Calculated properties

Compound; Space group; System; experimental value; Theory; Remark; Result
orthorhombic HfPtSi2 (hafnium platinum silicide); Pmn21; -; -; MACE-MPA-0 (machine-learned potential); -; "shear modulus (Hill average) 36.03 GPa; Young's modulus (Hill average) 100.3 GPa"
In3NAsSb; P3m1; (11-20) surface, 8.3 Å film; -; PBE; -; surface energy 0.14 J/m²
orthorhombic intermetallic Hf2ZrMoPb2; Immm; -; -; PBEsol; -; "density of states within about 0.2 eV of the Fermi level 0.515 states/eV per atom; shear modulus (Hill average) 27.08 GPa; Young's modulus (Hill average) 75.02 GPa"
(10-10)-oriented WZ InAs surface; -; 11.2-Å-thick slab; InAs (F-43m): surface energy = 0.43 J/m² (single crystal, (110) face, indentation); r2SCAN; -; surface energy 0.50 J/m²
(100)-oriented bronze-phase TiO2 surface; -; 11.7-Å-thick slab; TiO2 (rutile, P42/mnm): mean surface energy = 2.2 J/m² (anhydrous surface); MACE-MPA-0+D3(BJ) (machine-learned potential); -; surface energy 0.92 J/m²
alpha-quartz GeO2; P3221; (0001) surface, 7.7 Å film; -; HSE06; -; ionization energy 9.55 eV
Zr4CN3; Pmmm; neutral C vacancy, 32-atom cell, from the pure elements; -; LDA; doubtful: it includes the strain energy of another functional's geometry; formation energy 1.65 eV
cubic intermetallic ThPdSn; F-43m; -; -; r2SCAN; -; formation energy -0.96 eV per atom
FeGa2S4; P-3m1; -; -; LDA; -; magnetic moment 0.54 μB per atom
Fe; -; thin (111)-oriented layer, thickness ~7 Å, Ni replacing the outermost Fe atoms; -; PBEsol; -; "density of states within about 0.2 eV of the Fermi level 1.131 states/eV per atom; spin polarisation near the Fermi level -25.96 %; largest spin moment on one atom 2.683 μB"
trigonal K2GeF6; -; -; formation enthalpy = -2603 kJ/mol (at 298 K, by solution calorimetry); LDA; doubtful: it includes the strain energy of another functional's geometry; formation energy -2.97 eV per atom
(110)-oriented chalcopyrite-type ZnGeP2 surface; -; 3.8-Å-thick slab; -; PBEsol; -; surface energy 0.72 J/m²
Ba-I; -; neutral V_Ba, 32-atom host supercell, chemical potentials taken from the elemental phases; -; PET-OMAD-S (machine-learned potential); -; formation energy 0.72 eV
trigonal La2YLuO6 (lanthanum yttrium lutetium oxide); P3m1; neutral Lu_La (site 1 of 2), 30-atom host supercell, chemical potentials taken from the elemental phases; -; PBEsol; -; formation energy -0.17 eV
intermetallic NiFe; -; thin (101)-oriented layer, thickness ~8 Å, Pt replacing the outermost Fe atoms; -; PBE; -; work function 5.24 eV
hexagonal HfWN2 (hafnium tungsten nitride); P-6m2; (11-20) slab, 4.4-Å-thick slab; -; PBE; -; surface energy 2.47 J/m²
rhombohedral Al2InGaO6 (aluminum indium gallium oxide); R3; -; -; PBEsol; -; "mean electronic relative permittivity 3.994; long-wavelength refractive index (mean over directions) 1.998; birefringence (extraordinary less ordinary index) -0.047"
Bi2Sb2SeSTe4; -; 2D sheet; -; PBE; -; "hole mass (harmonic mean over directions) 0.468 m_e; energy of mixing from BiSbSeTe2 and BiSbSTe2 as such sheets 2.032 meV/atom"
CdZnSSe; Pmm2; Al substituting for Zn, under +2% of biaxial strain in the (010) plane ({100} on the underlying tetragonal axes), 25% Al; -; PBE; -; "lattice constant a 4.101 Å; lattice constant b 4.156 Å; lattice constant c 6.004 Å; mean distance from the doped site to its 4 nearest neighbours 2.415 Å; change in volume per atom 1.030 %"
trigonal AlBNP; P3m1; -; -; PBE; -; "lattice constant a 3.173 Å; lattice constant c 5.331 Å; density 2.957 g/cm³; mean distance to the nearest neighbour 1.777 Å; shortest distance between two atoms 1.605 Å"
monoclinic Zr2TiPdSi4 (zirconium titanium palladium silicide); Pm; Ge_Si (next to 2 Pd, 5 Si, 2 Ti and 3 Zr), 6.25% Ge substitution; -; PBEsol; -; density of states within about 0.4 eV of the Fermi level 0.437 states/eV per atom
MgZnSe2; P3m1; (11-20) surface, 8.3 Å film; -; PBE; -; electron affinity 3.68 eV
(110)-oriented orthorhombic intermetallic CoPtAuCu surface; Pmm2; 4.4-Å-thick slab; -; SevenNet-0 (machine-learned potential); -; surface energy 1.31 J/m²
clausthalite (PbSe); -; Cl_Se, substituted fraction x = 1/16; -; SCAN; doubtful: it includes the strain energy of another functional's geometry; substitution energy -0.23 eV